Computed values

1. S (space group P3221), +0.75% uniaxial deformation along [0001]: HSE06+D3 lowest optical phonon at the zone centre (negative if imaginary) 19.97 cm⁻¹
2. Sr4SeTe3 (space group Cmmm): PET-OMAD-S (machine-learned potential) bulk modulus 38 GPa
3. AgAuC2N2S2 (space group Pmn21): DFT-PBEsol volume 19.9 Å³/atom
4. HfWVN3 (space group Imm2): DFT-PBEsol (remark: doubtful) lattice constant b 4.148 Å, lattice constant c 9.937 Å
5. HfCr2SiC4 (space group P3m1): DFT-PBEsol (remark: without LO-TO splitting) top optical phonon 710 cm-1
6. VIr3 (space group Pm-3m), -1.5% uniaxial deformation along [001]: optB88-vdW volume 14.0 Å³/atom; vs expt.: unstrained VIr3 (Pm-3m): volume = 13.85 Å³/atom (diffraction)
7. HfWGe2Si2 (space group P4mm), using the NbWGe2Si2 cell parameters: HSE03+SOC calculated band gap 0.00 eV
8. LaLuNb2S8 (space group I-4): DFT-r2SCAN hole mass (harmonic mean over directions) 0.961 m_e, highest zone-centre vibration of the computed cell 419.0 cm⁻¹
9. Mo2SnP (space group Pmn21): DFT-PBEsol elastic Debye temperature 395.0 K
10. Sc4NS3 (space group Cmmm): TM energy of formation -1.96 eV/atom
11. CaLaPt4 (space group F-43m): DFT-HSE06 (remark: doubtful: it includes the strain energy of another functional's geometry) energy of formation -1.14 eV/atom
12. ordered In0.25Ga0.5Al0.25P (space group P-42m): DFT-HSE06 (remark: without LO-TO splitting) top optical phonon 425 cm-1
13. B11 TiAu: DFT-r2SCAN density 12.08 g/cm³, mean distance to the nearest neighbour 2.720 Å, lattice constant a 3.324 Å, lattice constant c 6.093 Å, mean distance from the Ti site to its 12 nearest neighbours 2.926 Å; vs expt.: a = 3.335, c = 6.028 Å
14. InBNP (space group Pmc21): TASK density of states within about 0.2 eV of the Fermi level 0.049 states/eV per atom
15. LaMg2Ag4 (space group I4/mmm): vdW-DF2 volume 23.0 Å³/atom
16. V2O (space group P-3m1): PBEsol+SOC density of states within about 0.2 eV of the Fermi level 0.703 states/eV per atom, mean Fermi velocity 2.441 10⁵ m/s